DFT results

Formula, Space group, Case, observed, Functional, Remark, Result
Co7Fe, P-6m2, biaxially strained by -0.8% in the (0001) plane, -, PBEsol, -, strain component in the direction normal to (0001) 0.473 %
Hf4S7Se, R3m, -, -, PET-OMAD-S (machine-learned potential), -, E_f -1.56 eV/atom
CsNaNbSe2, P3m1, -, -, PBE, -, E_f -0.59 eV/atom
Ga2InN4Sc, R3m, -, -, PBE, -, E_f -0.35 eV/atom
Cd2Se3Zn, Imm2, -, -, SevenNet-0+D3(BJ) (machine-learned potential), -, cell volume per atom 26.6 Å³ per atom
LiInS2, Pna21, +1.5% shear strain between [100] and [010], unstrained LiInS2 (Pna21): band gap = 3.6 eV, HSE06@PBE, -, computed lowest direct band-gap energy E_dir 3.105 eV
Ge2SbScTe5, P3m1, biaxially strained by +0.5% in the (0001) plane, -, PBE, -, computed lowest direct band-gap energy E_dir 0.416 eV
half-Heusler BiNiY, -, biaxially strained by +1.5% in the (001) plane, -, PBE, doubtful: the gap is so narrow that the bands may be crossed or inverted, computed lowest direct band-gap energy E_dir 0.282 eV
3C-Ag, -, -, "C44 = 46 GPa (cubic, single crystal, 298 K), Poisson's ratio = 0.37 (fcc, annealed), longitudinal speed of sound = 3600 m/s (typical value), transverse speed of sound = 1.59 km/s (293 K, isotropic solid), Debye temperature = 214 K (from elastic constants, from experimental elastic constants)", optB88-vdW, -, elastic stiffness coefficient c44 49.65 GPa; Poisson's ratio (Voigt–Reuss–Hill average) 0.369; polycrystalline longitudinal sound velocity 3.776 km s⁻¹; transverse elastic wave velocity in the polycrystal 1.718 km s⁻¹; Debye temperature (elastic) 220.9 K
AlCu2Ru, Fm-3m, -, -, MACE-MPA-0 (machine-learned potential), -, elastic stiffness coefficient c11 172.7 GPa; elastic stiffness coefficient c12 184.4 GPa; elastic stiffness coefficient c44 108.8 GPa
CaGe2MgSi2, R3m, uniaxial [1-100] strain of -4.5%, -, r2SCAN, -, electronic DOS in a window of about ±0.2 eV centered on the Fermi energy 0.161 states/eV per atom
Ag3Cu3Sn2, Pm, -, -, PET-MAD-S 1.6 (machine-learned potential), -, compression modulus 95 GPa
CoRuSi4, R-3m, under 8 GPa pressure, -, PBEsol, -, electronic DOS in a window of about ±0.4 eV centered on the Fermi energy 0.374 states/eV per atom
Na3S4Ta, I-43m, -, -, revTPSS, -, E_f -1.13 eV/atom
IrRu5, R32, uniaxial [11-20] strain of -2%, -, vdW-DF-C09, -, cell volume per atom 13.4 Å³ per atom
h-ScN, P63/mmc, -, ScN (Fm-3m): volume = 11.39 Å³/atom (diffraction), r2SCAN, -, cell volume per atom 13.4 Å³ per atom
Co, Fd-3m, -, "Co (P63/mmc): ordered moment = 1.72 μB (for Co, 0 K, neutron diffraction)", PBEsol, -, electronic DOS in a window of about ±0.2 eV centered on the Fermi energy 1.247 states/eV per atom; spin polarization near the Fermi level -74.13 %; maximum local spin moment 1.769 μ_B
Bi2O2Se, I4/mmm, uniaxial [001] strain of +3%, -, PBE+D3(BJ), without LO-TO splitting, highest optical phonon frequency at Γ 442 cm^-1
LiNa2O4Sb, P-6m2, -, -, revPBE, -, cell volume per atom 14.3 Å³ per atom
Co4Hf4Si7, I4/mmm, +3% biaxial strain in the (001) plane, -, PBE, -, strain component in the direction normal to (001) -1.307 %
C2TaW, C2/m, -, -, LDA, -, cell volume per atom 10.5 Å³ per atom
Ga2NSb, P3m1, -, -, optB88-vdW, -, cell volume per atom 19.9 Å³ per atom
InGaAl2Se6, P-3m1, +3% biaxial strain in the (10-10) plane, -, PBE+D3(BJ), -, electronic DOS in a window of about ±0.2 eV centered on the Fermi energy 0.379 states/eV per atom; E(ε) − E(0) 6.605 meV per atom; mean in-plane stress σ∥ (positive = tensile) 1.669 GPa
AlCuRh, Fmmm, -, -, LDA, doubtful, electronic DOS in a window of about ±0.2 eV centered on the Fermi energy 0.616 states/eV per atom
LuO4Ta, P-4m2, -, -, PBE, doubtful, electron band mass 0.62 m0
orthorhombic MgN2Si, -, uniaxial [100] strain of +2%, -, PBEsol, -, cell volume per atom 10.8 Å³ per atom
Mo2W, C2/m, "+2% biaxial strain parallel to (001), zero out-of-plane strain", -, RPBE, -, electronic DOS in a window of about ±0.2 eV centered on the Fermi energy 0.549 states/eV per atom
CaCu2O4Sr, I4/mmm, biaxially strained by +1% in the (001) plane, -, PBE, doubtful, strain component in the direction normal to (001) -0.406 %
BaBrF, P4/nmm, same cell size and shape as BaFCl, -, r2SCAN, -, average nearest-neighbour interatomic distance 2.835 Å; mean distance d_avg of the 9 nearest atoms from the Br site 3.328 Å
GeSi3TaW, Amm2, -, -, PBEsol, -, lattice parameter a 4.611 Å; b-axis lattice constant 4.612 Å; unit-cell parameter c 8.062 Å; ρ 10.10 g/cc; average nearest-neighbour interatomic distance 2.652 Å
N7Sc6Y, C2/m, biaxially strained by +2% in the (010) plane, -, PBEsol, -, distance from Y to its farthest first-shell neighbor 2.372 Å; strain component in the direction normal to (010) -0.896 %
BrCl3K4, R-3m, biaxially strained by +1% in the (0001) plane, -, PBEsol, -, εs 5.4